crystal	space group	method	result	measured
InCu4Ca	F-43m	r²SCAN	plasma energy 5.1 eV; root mean square Fermi speed 0.57 ×10⁶ m/s; coupling weighted logarithmic mean phonon energy 14 meV; coupling weighted root mean square phonon energy 17 meV; lambda times mean square phonon energy 100 meV²; phonon energy below which half of lambda lies 14 meV	-
Ga6Er	P4/nbm	r²SCAN	plasma energy 4.8 eV; root mean square Fermi speed 1.01 ×10⁶ m/s; coupling weighted logarithmic mean phonon energy 8.1 meV; coupling weighted root mean square phonon energy 11 meV; lambda times mean square phonon energy 74 meV²; phonon energy below which half of lambda lies 8.1 meV	-
Sn2IrCa	Cmcm	PBEsol + SOC	plasma energy 3.6 eV; root mean square Fermi speed 0.52 ×10⁶ m/s; states of both spins at Fermi level 0.40 per eV per atom; electron phonon coupling lambda 0.32; transport electron phonon coupling 0.32; phonon energy below which half of the transport coupling lies 14 meV	-
rock-salt indium monotelluride	-	PBEsol + SOC	plasma energy 6.8 eV; root mean square Fermi speed 1.11 ×10⁶ m/s; states of both spins at Fermi level 0.43 per eV per atom; electron phonon coupling lambda 0.64; transport electron phonon coupling 0.74; phonon energy below which half of the transport coupling lies 9.5 meV	electron–phonon coupling constant 0.78 (polycrystal, by McMillan's formula, McMillan equation from Tc and calorimetric Debye temperature)
GaIr4MgSc2	P4/mmm	PBEsol + SOC	plasma energy 4.6 eV; root mean square Fermi speed 0.62 ×10⁶ m/s; coupling weighted logarithmic mean phonon energy 16 meV; coupling weighted root mean square phonon energy 20 meV; lambda times mean square phonon energy 64 meV²; phonon energy below which half of lambda lies 14 meV	-
Heusler SnMnRh2	Fm-3m	GGA-PBEsol	plasma energy (carriers by spin, majority) 4.1 eV; states at Fermi level (carriers by spin, majority) 0.31 per eV per atom; electron phonon coupling lambda (carriers by spin, majority) 0.35; transport electron phonon coupling (carriers by spin, majority) 0.31; plasma energy (carriers by spin, minority) 1.9 eV; states at Fermi level (carriers by spin, minority) 0.22 per eV per atom	-
rock-salt hafnium carbide	-	r²SCAN	plasma energy 3.7 eV; root mean square Fermi speed 0.74 ×10⁶ m/s; coupling weighted logarithmic mean phonon energy 39 meV; coupling weighted root mean square phonon energy 52 meV; lambda times mean square phonon energy 510 meV²; phonon energy below which half of lambda lies 58 meV	-
purple plague (AuAl2)	Fm-3m	r²SCAN	plasma energy 7.7 eV; root mean square Fermi speed 1.19 ×10⁶ m/s; states of both spins at Fermi level 0.29 per eV per atom; electron phonon coupling lambda 0.35; transport electron phonon coupling 0.33; phonon energy below which half of the transport coupling lies 29 meV	-